First-principles data

PBEsol predicts that PbZn2O3 in Immm has a formation energy from the elements of -1.22 eV per atom. MACE-MPA-0 (machine-learned potential) gives Mo5 Ta2 in #12 a formation energy from the elements of -0.14 eV per atom. r2SCAN predicts that Mo4 Ru1 Ti5 in #123 has a formation energy from the elements of -0.18 eV per atom. PBEsol gives C4 Mo1 Si2 Ti1 in #156 a formation energy from the elements of 0.05 eV per atom. r2SCAN predicts that Ag1 Bi1 Co1 In1 in #31 has a formation energy from the elements of 0.28 eV per atom. PET-OMat-S (machine-learned potential) gives Br2 Ca1 Cl4 K1 Sb1 in #5 a formation energy from the elements of -1.73 eV per atom. HSE06 gives Au1 Hf5 in #12 (remark: doubtful: it includes the strain energy of another functional's geometry) a formation energy from the elements of -0.09 eV per atom. HSE06 gives Mo1 V4 in #166 a formation energy from the elements of -0.07 eV per atom. LDA gives scandium monoantimonide (ScSb) in #194 (remark: doubtful: it includes the strain energy of another functional's geometry) a formation energy from the elements of -0.98 eV per atom. Experimentally, ScSb (Fm-3m) has a formation enthalpy of -224 kJ/mol (298 K, direct synthesis calorimetry). TM gives Ba2 O5 Y2 in #123 a formation energy from the elements of -3.16 eV per atom. SCAN+rVV10 predicts that Ba3Ag2Bi4 in C2/m has a formation energy from the elements of -0.72 eV per atom. N12 gives Au4 Ba2 Bi1 Ca2 Sb3 in #8 (remark: doubtful: it includes the strain energy of another functional's geometry) a formation energy from the elements of -0.71 eV per atom. SG4 gives ordered Sn$_{0.3125}$Ge$_{0.625}$Si$_{0.0625}$ in #156 a formation energy from the elements of 0.08 eV per atom. PET-OMat-S (machine-learned potential) gives Ni1 P2 U1 in #129 a formation energy from the elements of -0.82 eV per atom. PET-MAD-S 1.6 (machine-learned potential) predicts that Pb2 S4 Se1 Zn3 in #160 has a formation energy from the elements of -0.74 eV per atom. r2SCAN predicts that Ag2 Mn1 O2 Se2 Sr2 in #139 has a formation energy from the elements of -1.70 eV per atom.